When O(i)× in Hf4O (space group Pm-3m) (40-atom supercell) is calculated with r2SCAN+SOC, the electronic density of states near the Fermi level (within about 0.4 eV) is 0.615 states/eV per atom.
We ran DFT (r2SCAN) on LuPtSn(10-10) (space group P-62m) (6.4 Å thick film) and found that its work function is 3.6 eV.
When the (10-11) surface of SrMg2P2O8 (space group P-3) (7.8 Å film) is calculated with HSE12s, the ionisation energy is 7.8 eV.
When Bi5SbTe9 (space group Cm) is calculated with rev-vdW-DF2, the cell volume per atom is 35 Å3/atom.
When Gd2CoAl4Ge2(100) (space group I4/mmm) (4.1 Å thick film) is calculated with hybrid DFT (HSE06) (remark: doubtful: it includes the strain energy of another functional's geometry), the surface energy per unit area is 1.4 J/m².
When the (110) surface of MgTi2Mo (space group P4/mmm) (11.4 Å film) is calculated with DFT (PBEsol), the surface energy per unit area is 1.9 J/m².
We ran r2SCAN+D4 on Au3Al2 (space group R-3m) and found that its calculated energy band gap is 0.0 eV.
When monoclinic AlNbO4 is calculated with hybrid DFT (HSE06), the lattice constant a is 12.11 Å, the unit cell dimension b is 3.757 Å, the c-axis length is 6.456 Å, the D_calc is 4.364 g/cm3, the mean NN distance is 1.854 Å and the β (conventional cell) is 107.7 degrees. In the lab, it shows a = 12.156, b = 3.735, c = 6.489 Å (X-ray powder diffraction, on the paper's own axes).
We ran DFT (PBEsol) on P substituting for C in rock-salt NbC (space group Fm-3m) (1 in 16) and found that its electronic density of states near the Fermi level (within about 0.4 eV) is 0.346 states/eV per atom.
We ran hybrid DFT (HSE06) on YHOSe(110) (space group P21/m) (12.5 Å thick film) and found that its calculated lowest direct band-gap energy E_dir is 2.669 eV.
We ran DFT (PBEsol) on the (010) surface of NbFeGe (space group Pnma) (7.6 Å film) and found that its electronic density of states near the Fermi level (within about 0.2 eV) is 0.857 states/eV per atom, its spin polarisation near the Fermi level is -7.16 % and its maximum site-projected spin moment is 2.274 μB.
We ran PET-OMat-S (machine-learned potential) on Sc4Pd2Al(0001) (space group R-3m) (22.0 Å thick film) and found that its surface energy per unit area is 0.9 J/m².
We ran hybrid DFT (HSE06) on Al(Ga) in LiZn2GaSe4 (space group I-42m) (site fraction 1/4) and found that its calculated largest E_g near the Fermi energy is 2.772 eV and its calculated gap between the highest occupied and lowest unoccupied levels is 2.772 eV.
We ran SCAN+rVV10 on V(In)× (site 1 of 3) in In2GaP3 (space group Pmm2) (24-atom cell, μ_i = μ_i(pure element)) (remark: doubtful: it includes the strain energy of another functional's geometry) and found that its ΔE_f is 4.5 eV.
When InGaTe(11-20) (space group P3m1) (10.4 Å thick film) is calculated with DFT-LDA, the work function is 4.1 eV.
We ran hybrid DFT (HSE06) on Sb(Rh) in NbRh (space group P4/mmm) (site fraction 1/16) (remark: doubtful) and found that its substitution energy is -0.2 eV.
When a thin film exposing the (10-11) face of LaZn2As2 (ca. 10 Å thick, in the ordered crystal's own setting, outermost Zn sites occupied by Li) is calculated with HSEsol+SOC, the work function is 2.7 eV.
We ran SevenNet-0 (machine-learned potential) on Hf2CrMn3 (space group R-3m) and found that its cell volume per atom is 14 Å3/atom.
When ZrTi5Pt4Ni2 (space group Pm) is calculated with DFT (PBEsol), the cell volume per atom is 15 Å3/atom.
When γ-Y2Si2O7 is calculated with GW (G0W0@r2SCAN), the calculated largest E_g near the Fermi energy is 7.189 eV and the calculated gap between the highest occupied and lowest unoccupied levels is 7.189 eV.
We ran hybrid DFT (HSE06) on Pt4Au5(110) (space group I4/mmm) (18.1 Å thick film) (remark: doubtful: it includes the strain energy of another functional's geometry) and found that its surface energy per unit area is 1.7 J/m².
When V(Ti)× (site 4 of 5) in Ti12InSn3 (space group Pmmm) (32-atom supercell) is calculated with r2SCAN+SOC, the electronic density of states near the Fermi level (within about 0.4 eV) is 1.381 states/eV per atom.
We ran rVV10 on Ni(Ga) (site 1 of 3) in monoclinic GaTe (space group C2/m) (site fraction 1/18) (remark: doubtful: the moment doesn't fit the electron count, so bands are partly filled on this k-mesh) and found that its net spin magnetisation per cell is 0.750 μB and its maximum site-projected spin moment is 0.487 μB.
We ran PET-MAD-S 1.6 (machine-learned potential) on BaMg2Ag2Ga2 (space group R-3m) and found that its ΔE_f is -0.3 eV atom⁻¹.
We ran B3LYP on KTaO3 (space group R-3) and found that its calculated largest E_g near the Fermi energy is 6.430 eV and its calculated gap between the highest occupied and lowest unoccupied levels is 6.430 eV. Experimentally, KTaO3 (Pm-3m) has a band gap of 3.4 eV.
We ran DFT (r2SCAN) on Te(S) in Ag2Al2SSe3 (space group C2) (site fraction 1/4) and found that its substitution energy is 1.1 eV.
We ran hybrid DFT (HSE06) on Cd(In) in Pd2InGa (space group P63/mmc) (site fraction 1/8) and found that its electronic density of states near the Fermi level (within about 0.4 eV) is 0.258 states/eV per atom.
When Pt2B(010) (space group Pnnm) (8.4 Å thick film) is calculated with vdW-DF3-opt1 (remark: doubtful), the electronic density of states near the Fermi level (within about 0.2 eV) is 0.311 states/eV per atom.
We ran BEEF-vdW on Ni(Pt) (11-fold site) in LaPt6Ge3Si (space group P-6m2) (site fraction 1/18) and found that its substitution energy is 0.4 eV.
When N(O) in tetragonal NiRh2O4 (site fraction 1/16) is calculated with DFT (PBEsol), the substitution energy is 1.9 eV.
When a thin film exposing the (001) face of HfCrP (thickness: approx. 8 Å) is calculated with DFT (r2SCAN) (remark: doubtful), the magnetization M is 0.0 μ_B/atom.
We ran SOGGA on Cu(Zn) in ZnV2O4 (space group I41/amd) (site fraction 1/4) (remark: not the ground state; doubtful: it includes the strain energy of another functional's geometry) and found that its substitution energy is 1.0 eV.